DFT results

MS1 predicts that LuTaSe4 [P2/c, No. 13] has a calculated direct gap Eg,dir of 0.702 eV.
hybrid DFT (HSE06) predicts that Pb2GeI6 [R-3m] has a calculated direct gap Eg,dir of 2.413 eV and a mh* (harmonic average over directions) of 0.745 m₀.
OFR2 gives HfTiSSe3 [Pm, No. 6] (remark: doubtful: the gap is so narrow that the bands may be crossed or inverted) a calculated direct gap Eg,dir of 0.230 eV.
RS-DDH gives CF4 [C2/c, No. 15] (under 8 GPa) a calculated direct gap Eg,dir of 16.84 eV.
Measurements on Kr (Fm-3m) at ambient pressure find a band gap of 11.6 eV (exciton series limit in absorption and reflection). HISS gives Kr [Im-3m, No. 229] (under 3 GPa) a calculated direct gap Eg,dir of 9.541 eV.
GW (G0W0 from r²SCAN) gives Ag4HgGe2S7 [Cc, No. 9] a calculated direct gap Eg,dir of 1.575 eV.
Measurements on MgZn2O3 (alloy, P63mc) find a band gap of 3.99 eV (film, optical transmission). DFT (PBEsol) predicts that MgZn2O3 [P-3m1] (+0.8% biaxial strain in the (0001) plane) has a calculated direct gap Eg,dir of 1.528 eV.
GW (G0W0 from r²SCAN) predicts that NaF5 [I41/amd, No. 141] has a calculated direct gap Eg,dir of 2.262 eV and a median photon energy of the optical transitions of 2.625 eV.